DFT results

[CHGNet 0.3.0 (machine-learned potential)] B₃Mo (R3̄m), +2.4% equibiaxial strain in (0001) (remark: without LO-TO splitting): top zone-centre optical mode = 682 cm-1
[PET-OMAD-S (machine-learned potential)] MgNa₂SnTe₄ (P2/m) (remark: without LO-TO splitting): top zone-centre optical mode = 215 cm-1
[MACE-MPA-0 (machine-learned potential)] MgPbCdSnTe4 (P2/m) (remark: without LO-TO splitting): top zone-centre optical mode = 163 cm-1
[PET-OMAD-S (machine-learned potential)] TeZn (P6₄22), +2.25% [0001]/[11̄00] shear strain (remark: without LO-TO splitting): top zone-centre optical mode = 205 cm-1; vs lab value: unstrained TeZn (zinc blende, F-43m): highest zone-centre phonon 177 cm⁻¹ (single crystal, 300 K, off-resonance Raman)
[PET-OMAD-S (machine-learned potential)] VW (Fd3̄m) (remark: without LO-TO splitting): top zone-centre optical mode = 288 cm-1
[hybrid DFT (HSE06)] BiO₆ScSr₂ (R3̄) (remark: without LO-TO splitting): top zone-centre optical mode = 732 cm-1
[hybrid DFT (HSE06)] AsCd₂Cl (I4̄2d) (remark: without LO-TO splitting): top zone-centre optical mode = 246 cm-1
[PET-OMAD-S (machine-learned potential)] In3P2As (Pmn21) (remark: without LO-TO splitting): top zone-centre optical mode = 330 cm-1
[DFT (PBEsol)] Fe3CoMn2 (P4/mmm) (remark: doubtful; without LO-TO splitting): top zone-centre optical mode = 280 cm-1
[MACE-MPA-0 (machine-learned potential)] La4Mg3Ga (R-3m), +1.5% uniaxial strain along [1-100] (remark: without LO-TO splitting): top zone-centre optical mode = 196 cm-1
[Stillinger-Weber (force field)] Hg₇Se₃Te₄ (R3m) (remark: without LO-TO splitting): top zone-centre optical mode = 207 cm-1
[hybrid DFT (HSE06)] BSi2As (I-42d), +1.5% biaxial strain in the (001) plane (remark: without LO-TO splitting): top zone-centre optical mode = 750 cm-1
[DFT (LDA)] GaHfNiPd (F4̄3m) (remark: without LO-TO splitting): top zone-centre optical mode = 171 cm-1
[DFT (r2SCAN)] ordered PdIn₀.₅Al₀.₅ (P4/mmm) (remark: without LO-TO splitting): top zone-centre optical mode = 282 cm-1
[DFT (r2SCAN)] hexagonal PtSn, -1.5% equibiaxial strain in (0001) (remark: without LO-TO splitting): top zone-centre optical mode = 183 cm-1
[hybrid DFT (HSE06)] O₄PtRu (Cmmm), external pressure of 4 GPa (remark: without LO-TO splitting): top zone-centre optical mode = 796 cm-1
[hybrid DFT (HSE06)] HfMoZnZr (P4mm) (remark: without LO-TO splitting): top zone-centre optical mode = 222 cm-1
[vdW-DF3-opt1] CdPd₃ (Pm3̄m) (remark: without LO-TO splitting): top zone-centre optical mode = 214 cm-1
[PET-OMat-S (machine-learned potential)] Al₂AsGa₂Sb₃ (R3m), at the lattice parameters of Ga₂Al₂PSb₃ (remark: without LO-TO splitting): top zone-centre optical mode = 358 cm-1
[DFT (r2SCAN)] AgAlLiSc (F4̄3m) (remark: without LO-TO splitting): top zone-centre optical mode = 379 cm-1
[DFT (r2SCAN)] Fe3Cu3Sb2As (P-6) (remark: not the ground state; without LO-TO splitting): top zone-centre optical mode = 237 cm-1
[PET-OMat-S (machine-learned potential)] In4Al2PSb5 (P3m1) (remark: without LO-TO splitting): top zone-centre optical mode = 309 cm-1
[DFT (LDA)] SnSb4Te7 (P-3m1) (remark: without LO-TO splitting): top zone-centre optical mode = 167 cm-1
[DFT (r2SCAN)] GdI₆In₂Rb (R3) (remark: without LO-TO splitting): top zone-centre optical mode = 124 cm-1
[DFT (PBEsol)] RuIrCu (P4/nmm) (remark: without LO-TO splitting): top zone-centre optical mode = 250 cm-1
[hybrid DFT (HSE06)] AlAs₄In₄P (R3m), -1% uniaxial strain parallel to [112̄0] (remark: without LO-TO splitting): top zone-centre optical mode = 366 cm-1
[MACE-MPA-0 (machine-learned potential)] Co₂Mo (Cmcm), external pressure of 20 GPa (remark: without LO-TO splitting): top zone-centre optical mode = 280 cm-1
[PET-OMat-S (machine-learned potential)] alpha-Sn (Fd-3m), +1% biaxial strain in the (110) plane (remark: without LO-TO splitting): top zone-centre optical mode = 175 cm-1; vs lab value: Sn (alpha (diamond cubic), Fd-3m): highest zone-centre phonon 196.7 cm⁻¹ (film, 300 K, Raman mapping)
[DFT (r2SCAN)] InP (P4₂/mnm) (remark: without LO-TO splitting): top zone-centre optical mode = 348 cm-1; vs lab value: InP (zincblende, F-43m): highest zone-centre phonon 308.2 cm⁻¹ (4.2 K, quoted from earlier work)
[HSE06+D3] At₂HLu (P6₃/mmc), external pressure of 2 GPa (remark: without LO-TO splitting): top zone-centre optical mode = 909 cm-1
[rev-vdW-DF2] As₂SSe₂ (R3̄m) (remark: without LO-TO splitting): top zone-centre optical mode = 257 cm-1
[DFT (PBEsol)] Fe4Al3 (I4/mmm), +1.5% uniaxial strain along [001] (remark: without LO-TO splitting): top zone-centre optical mode = 370 cm-1